DFT results

| Compound | Symmetry | Case | Theory | Remark | Result | experiment |
|---|---|---|---|---|---|---|
| MgCu2O4 | I41/a | at 1.5 GPa | WC | - | m_e* 2.10 m_e | - |
| In₆PSb₅ | P4̄m2, tetragonal | - | DFT-PBE | - | theoretical density 5.303 g/cm^3; mean distance to the closest neighbouring atom 2.810 Å; cell parameter a 4.616 Å; cell parameter along the c axis 19.52 Å; average P-site bond length (4 nearest neighbors) 2.679 Å | - |
| Al₂BNP₂ | P3m1, trigonal | - | MS2 | - | theoretical band-gap energy 0.24 eV | - |
| B1 ClRb | - | - | PBE+D3(BJ) | doubtful | directional harmonic mean hole mass ⟨1/m_h*⟩⁻¹ 1.703 m_e | - |
| F₃In | R3̄c, rhombohedral | - | PET-OMAD-S (machine-learned potential) | - | average volume per atom 15.3 Å3/atom | volume 15.19 Å³/atom (diffraction) |
| As₃Ga₄P | Pc, monoclinic | - | PBE0 | - | theoretical E_g (direct) 2.429 eV | As3Ga4P (alloy, F-43m): band gap 1.72 eV (film, photoluminescence) |
| NbP | I41md | - | WC | - | average volume per atom 15.7 Å3/atom | - |
| Al₂InN₄Sc | I4̄, tetragonal | -3% biaxial strain in the (001) plane, other dimensions held | DFT-PBEsol | without LO-TO splitting | highest-frequency Γ mode without LO–TO splitting 747 1/cm | - |
| PtSeTe | P3̄m1, trigonal | P-3m1 order with 25% unlike pairs | optB88-vdW | - | density of states within about 0.4 eV of the Fermi energy 0.342 states/eV per atom | - |
| Br₂Fe | P4₂/mnm, tetragonal | - | WC | not the ground state | net spin moment 1.33 μB/atom | Br2Fe (P-3m1): saturation moment per atom 1.416 μB (in a saturating field, 4.2 K, magnetization above the metamagnetic transition at 3.15 T) |
| Hf₃S₄Se₂ | P3̄m1, trigonal | - | PBE+D3(BJ) | - | G_H 27.64 GPa; VRH-averaged elastic modulus E 66.76 GPa; single-crystal elastic constant C11 132.7 GPa; single-crystal elastic constant C12 23.34 GPa; single-crystal elastic constant C13 8.78 GPa; single-crystal elastic constant C33 45.08 GPa | - |
| CoFeNiPt | Pmmm, orthorhombic | - | DFT-PBE | - | average volume per atom 12.5 Å3/atom | - |